HSE predicts that a neutral vacancy on the boron sublattice in tetragonal AgBGeO₄ (I-4) (supercell of 28 atoms) has a theoretical largest Eg near the Fermi energy of 1.167 eV, a theoretical E_LUMO − E_HOMO of 0.795 eV, a total magnetization of the cell of 3 μB and a largest single-site spin moment (m_max) of 0.375 μB.
HSE06+D3(BJ) predicts that trigonal ZrSn₄S₆Se₄ (P3m1) has a theoretical largest Eg near the Fermi energy of 1.188 eV and a theoretical E_LUMO − E_HOMO of 1.188 eV.
HSE gives rhombohedral Ca₂AgO₆I (R3) (remark: doubtful) a theoretical largest Eg near the Fermi energy of 2.865 eV.
HSE gives manganese on the silicon site in hexagonal Bi₂Si₃O₉ (P6₃/m) (substitution level 1/6) a theoretical largest Eg near the Fermi energy of 2.659 eV, a theoretical E_LUMO − E_HOMO of 2.659 eV, a total magnetization of the cell of 3 μB and a largest single-site spin moment (m_max) of 2.479 μB.
HISS gives rhombohedral YC₃O₆H₃ (R3m) a theoretical largest Eg near the Fermi energy of 6.823 eV and a theoretical E_LUMO − E_HOMO of 6.823 eV.
HSE predicts that N substituting for O (next to 2 Mo) in MoO3 (Pnna) (1 in 24) has a theoretical largest Eg near the Fermi energy of 1.708 eV, a theoretical E_LUMO − E_HOMO of 1.708 eV, a total magnetization of the cell of 1 μB and a largest single-site spin moment (m_max) of 0.670 μB. Measurements on undoped MoO3 (Pnma) find a band gap of 2.8 eV (powder, diffuse reflectance).
PBEsol0 predicts that a neutral magnesium self-interstitial in orthorhombic ordered Mg₀.₂₅Zn₀.₇₅Se₀.₂₅Te₀.₇₅ (Pmm2) (supercell of 32 atoms) has a theoretical largest Eg near the Fermi energy of 1.873 eV and a theoretical E_LUMO − E_HOMO of 1.873 eV.
HSE predicts that trigonal Sn₂Sb₂Te₅ (P-3m1) has a theoretical largest Eg near the Fermi energy of 0.526 eV and a theoretical E_LUMO − E_HOMO of 0.526 eV.
HSE predicts that gold on the magnesium site in tetragonal ordered Mg₀.₂₅Zn₀.₇₅S (I-42m) (substitution level 1/4) has a theoretical largest Eg near the Fermi energy of 2.352 eV, a theoretical E_LUMO − E_HOMO of 0.000 eV and a largest single-site spin moment (m_max) of 0.245 μB. Experiment gives Mg0.25Zn0.75S (alloy, P63mc) a band gap of 3.95 eV (film, 300 K, optical transmission).
HISS predicts that CaGa4O7 (C2/c) has a theoretical largest Eg near the Fermi energy of 5.494 eV and a theoretical E_LUMO − E_HOMO of 5.494 eV.
PBE0 predicts that iridium on the magnesium site in wurtzite MgSe (P6₃mc) (with 4.17% iridium) has a theoretical largest Eg near the Fermi energy of 2.977 eV, a theoretical E_LUMO − E_HOMO of 2.977 eV, a total magnetization of the cell of 3 μB and a largest single-site spin moment (m_max) of 1.923 μB. Experimentally, undoped MgSe (zinc blende, F-43m) has a band gap of 4.05 eV (300 K).
r2SCAN+rVV10 predicts that orthorhombic YCuPbS₃ (Pnma) has a theoretical largest Eg near the Fermi energy of 1.873 eV and a theoretical E_LUMO − E_HOMO of 1.873 eV.
r²SCAN predicts that potassium on the strontium site in orthorhombic SrSc₂O₄ (Cmcm) (substitution level 1/6) has a theoretical largest Eg near the Fermi energy of 3.145 eV and a theoretical E_LUMO − E_HOMO of 0.116 eV.
HSE gives a neutral vacancy on the selenium sublattice (site 4 of 4) in a sheet of ordered Hf₀.₇₅Ti₀.₂₅Se₂ (supercell of 36 atoms) a theoretical largest Eg near the Fermi energy of 1.341 eV and a theoretical E_LUMO − E_HOMO of 0.000 eV.
HSE gives a neutral vacancy on the silicon sublattice in a sheet of SiAsS (supercell of 36 atoms) a theoretical largest Eg near the Fermi energy of 1.254 eV and a theoretical E_LUMO − E_HOMO of 0.929 eV.
HSE gives W substituting for Si in K2NiF4-type Ca2SiO4 (I4/mmm) (1 in 5) a theoretical largest Eg near the Fermi energy of 2.849 eV, a theoretical E_LUMO − E_HOMO of 1.458 eV, a total magnetization of the cell of 2 μB and a largest single-site spin moment (m_max) of 1.460 μB.